Calculated properties

| compound | space group | case | expt. | functional | result |
|---|---|---|---|---|---|
| TiO2(B) | C2/m | biaxial ε_∥ = +1.5%, (001) plane | unstrained TiO2 (P42/mnm): volume 10.41 Å³/atom (diffraction) | Buckingham (force field) | volume per atom 12.2 Å^3/atom |
| MgCu3O4 | P3m1 | - | - | DFT (PBEsol) | DOS within ~0.2 eV of E_F 0.939 states/eV per atom |